Simulation summary

When Zn3BeTe4 (I-42m) is calculated with DFT-HSE06, the computed least direct gap is 2.82 eV.

When ordered Ga1.5Al0.5O3 (#33) is calculated with r2SCAN+rVV10, the computed least direct gap is 3.68 eV. As measured, Ga1.5Al0.5O3 (alloy, monoclinic beta, C2/m) has a band gap of 5.15 eV (film, XPS energy loss onset).

When Al2SrLi2O2N2 (#84) is calculated with DFT-HSE06, the computed least direct gap is 5.01 eV.

When Nb2Cu2TlRb3O2Te6 (#4) is calculated with DFT-HSE06, the computed least direct gap is 1.95 eV and the computed band gap with spin-orbit coupling is 1.54 eV.

When TaSbO5 (#14) is calculated with DFT-HSE06, the computed least direct gap is 2.68 eV, the computed band gap with spin-orbit coupling is 2.69 eV, the density is 7.72 g/cm³ and the energy above competing phases is 15 meV/atom.

When AcRhO3 (Pnma) is calculated with DFT-HSE06, the computed least direct gap is 1.95 eV and the computed band gap with spin-orbit coupling is 1.91 eV.

When BaMg2N2 (P-3m1) is calculated with DFT-HSE06, the computed least direct gap is 2.28 eV and the computed band gap with spin-orbit coupling is 1.92 eV.

When Sn2Mg3KSb3O15 (#147) is calculated with DFT-HSE06, the computed least direct gap is 4.42 eV.

When HfRu2Ge (#225) is calculated with DFT-HSE06, the computed least direct gap is 0.58 eV and the computed band gap with spin-orbit coupling is 0.49 eV.

When strontium orthostannate (#138) is calculated with DFT-HSE06, the computed least direct gap is 4.64 eV, the computed band gap with spin-orbit coupling is 4.64 eV, the density is 5.73 g/cm³ and the energy above competing phases is -13 meV/atom. Measurements on Sr2SnO4 (Cmce) find an optical gap of 4.6 eV (roughly, at an unstated temperature, by optical absorption).

We ran r2SCANh on PtRb2GeTe4 (#140) and found that its computed least direct gap is 1.78 eV, its computed band gap with spin-orbit coupling is 1.79 eV, its density is 5.63 g/cm³ and its energy above competing phases is 44 meV/atom.

We ran DFT-HSE06 on Zr4YO9 (#1) and found that its computed least direct gap is 1.02 eV.

We ran DFT-HSE06 on ErNa3I6 (#5) (remark: 4f levels left out) and found that its computed least direct gap is 4.46 eV and its computed band gap with spin-orbit coupling is 4.04 eV.

We ran DFT-HSE06 on Be10Ge3Te16 (P-43n) and found that its computed least direct gap is 1.25 eV and its computed band gap with spin-orbit coupling is 0.96 eV.

We ran DFT-HSE06 on 6H-boron nitride (#186) and found that its computed least direct gap is 8.75 eV. Experimentally, BN (hexagonal layered, P63/mmc) has a smallest direct gap of 6.36 eV (film, 300 K, photocurrent excitation spectroscopy).

When silicon dioxide (#141) is calculated with DFT-HSE06, the computed least direct gap is 7.47 eV. In experiments on SiO2 (P42/mnm), the optical gap is 8.75 eV (single crystal, 290 K, optical absorption threshold).

When RbGeON (#46) is calculated with DFT-HSE06, the computed least direct gap is 3.87 eV, the computed band gap with spin-orbit coupling is 3.84 eV, the density is 4.88 g/cm³ and the energy above competing phases is 134 meV/atom.

When Ba4SbI5 (#12) is calculated with HSEsol, the computed least direct gap is 1.93 eV, the computed band gap with spin-orbit coupling is 1.79 eV, the density is 4.41 g/cm³ and the energy above competing phases is 21 meV/atom.

When SrCa2SiO5 (R3m) is calculated with DFT-r2SCAN, the computed least direct gap is 3.65 eV.

We ran DFT-r2SCAN on Rh5In4Li2NaF30 (#147) and found that its computed least direct gap is 1.51 eV.

We ran DFT-HSE06 on rutile germanium oxide and found that its computed least direct gap is 3.82 eV, its density is 6.25 g/cm³ and its energy above competing phases is -457 meV/atom. When GeO2 (P42/mnm) is measured, the band gap is 4.68 eV (rutile) and the density is 6.239 g/cm³ (α, tetragonal, 293 K).

When TiOI2 (#36) is calculated with DFT-HSE06, the computed least direct gap is 2.90 eV and the computed band gap with spin-orbit coupling is 2.73 eV.

We ran DFT-HSE06 on Cs2NaTaTe4 (I-42m) and found that its computed least direct gap is 2.03 eV.

We ran DFT-HSE06 on Sc3Gd5O12 (#148) and found that its computed least direct gap is 5.49 eV and its computed band gap with spin-orbit coupling is 5.45 eV.